Formula; Symmetry; System; experimental value; Theory; Remark; net magnetic moment μ [Bohr magnetons per atom]
NiAg intermetallic; Pmma; ferromagnetic; -; PBEsol+SOC; -; 0.13
FeSn2; I4/mcm; +4.5% shear strain between [100] and [001]; -; GGA-PBEsol; -; 0.46
Fe4Co4PtNi intermetallic; Amm2; -; -; mBEEF; -; 1.94
ordered Hf0.5Ti0.5TaO4; P2/m; at a pressure of 7.5 GPa; -; HSE; -; 0.17
Hf4NbCrN6; Amm2; -; -; LDA; doubtful: the run may have ended in a false, metastable or unconverged electronic or spin state; 0.00
Ag4Ge2MnNiS8; Amm2; -; -; GGA-PBEsol; -; 0.35
S4Se2VZr2; P3m1; -; -; r2SCAN+rVV10; -; 0.11
UAsS; P4/nmm; -; saturation moment per atom 0.39 μB (4.2 K, spontaneous moment from easy-axis magnetisation); r²SCAN; -; 0.90
CrAu2 intermetallic; Pnma; at a pressure of 12 GPa; -; GGA-PBEsol; -; 0.00
titanium vanadium niobium oxide (TiV2NbO8); P2/m; at a pressure of 2.5 GPa; -; LDA; -; 0.21
Ti3MoRu3Co intermetallic; P4mm; under biaxial strain of +2% in the (100) plane; -; GGA-PBEsol; -; 0.18
F2H2OV2; C2/c; under +2.4% shear between [010] and [001]; -; GGA-PBEsol; -; 0.57